Computed values

trigonal TaW4Ru (space group P-3m1) was studied in PBEsol, where its elastic modulus C33 equals 493.0 GPa, its elastic modulus C44 equals 132.4 GPa, its unscreened plasma energy averaged over polarisation directions equals 4.767 eV, its bare in-plane plasma frequency ω_p,ab equals 4.432 eV, its c-axis unscreened plasma energy equals 5.376 eV and its directionally averaged resistivity–mean free path product equals 9.640 10⁻¹⁶ Ω m².
Within HSE06, cubic RuPdP (space group F-43m) is found to have a formation energy of -0.63 eV atom⁻¹.
Sr2AgAuCo2Si4 (space group C222) was studied in r2SCAN, where its formation energy equals -0.35 eV atom⁻¹.
Within HSE06, Mn6SiGe2 (space group P-62m) is found to have a calculated E_gap of 0.00 eV.
kesterite Cu2ZnGeTe4 (+0.5% biaxial strain parallel to (110)) was studied in HISS, where its average volume per atom equals 27.3 Å3/atom.
Within r2SCAN0, monoclinic Cu2CdSnSe3Te (space group Cm) (-1.5% biaxial strain parallel to (010)) is found to have a calculated E_g^dir of 1.416 eV.
Within HSE12, tetragonal Ta5Rh (space group P4/mmm) is found to have an average volume per atom of 17.2 Å3/atom.
Within PBEsol, monoclinic AlGa2NO7 (space group Cm) is found to have a lowest zone-centre optic mode frequency (negative when imaginary) of -118.9 cm-1, a mean electronic dielectric constant ε_∞ of 3.441 and a polarization-averaged long-wavelength refractive index of 1.855.
monoclinic Ag2GeS3 (space group Cc) (-0.5% biaxial strain parallel to (010)) was studied in HSE03, where its calculated E_g^dir equals 1.429 eV. As measured, unstrained Ag2GeS3 (Cmc21) has a smallest direct gap of 2.13 eV (powder, UV-vis diffuse reflectance).
Within optB88-vdW, cubic RuRhInSn (space group F-43m) is found to have a formation energy of -0.03 eV atom⁻¹.
monoclinic ScSbO4 (space group P2_1/c) was studied in r2SCAN+D3(BJ), where its directionally averaged hole effective mass (harmonic mean) equals 1.831 m0.
Within PET-MAD-S 1.6 (machine-learned potential), Sr5MgSe4S2 (space group C2/m) (remark: doubtful: the cell and its end members may not have kept one structure) is found to have an E_mix (ref. Sr5MgS6 and Sr5MgSe6, both C2/m) of 7.675 meV/atom.
monoclinic Sr4TiSnO8 (space group C2/m) was studied in r2SCAN (remark: doubtful), where its effective mass of electrons equals 2.45 m0.
Within PET-OMat-S (machine-learned potential), Cu2Sc2S3Te (space group C2) is found to have an average volume per atom of 19.9 Å3/atom.
α-silicon nitride (space group P31c) (+1.5% biaxial strain parallel to (11-20)) was studied in PBEsol, where its static k value equals 8.3. Measurements on unstrained Si3N4 (α, P31c) find a static permittivity of 7.68 (CVD, at 35 GHz, density 3.15 g/cm3).
Within r2SCAN, tetragonal Ti6Nb4CoPd (space group I4/mmm) (+1% biaxial strain parallel to (110)) (remark: without LO-TO splitting) is found to have a highest optical phonon frequency at Γ of 267 cm-1.
Within MACE-MPA-0 (machine-learned potential), monoclinic Sc2WC2 (space group C2/c) is found to have a formation energy of -0.54 eV atom⁻¹.
rhombohedral BaLa2Ni (space group R3m) was studied in MACE-MPA-0 (machine-learned potential) (remark: without LO-TO splitting), where its highest optical phonon frequency at Γ equals 120 cm-1.
orthorhombic CdMg2S2Se (space group Cmc2_1) was studied in PBEsol, where its directionally averaged hole effective mass (harmonic mean) equals 0.666 m0, its shear modulus (VRH average) equals 16.50 GPa, its Hill Young's modulus E_H equals 45.00 GPa, its Poisson's ratio (Voigt–Reuss–Hill average) equals 0.364 and its polycrystalline P-wave velocity equals 4.723 km s⁻¹.
Within PET-OMat-S (machine-learned potential), Na2LiPSe4 (space group I-4) is found to have a lowest zone-centre optic mode frequency (negative when imaginary) of 39.97 cm-1.
Within HSE06, orthorhombic La3Tl2 (space group Immm) is found to have an average volume per atom of 33.5 Å3/atom.
orthorhombic Sc2TiS4 (space group Cmmm) (keeping the Sc2HfS4 lattice) was studied in WC, where its electronic DOS in a window of about ±0.2 eV centered on the Fermi energy equals 0.594 states/eV per atom, its spin polarisation near the Fermi level equals 34.23 % and its maximum local spin moment equals 0.521 Bohr magnetons.
Within HSE06+D3(BJ), ZrVS4 (space group Cm) is found to have a calculated E_gap of 0.00 eV.
BaBi2O4 (space group C2/m) (at 3 GPa) was studied in rVV10, where its calculated E_gap equals 2.17 eV.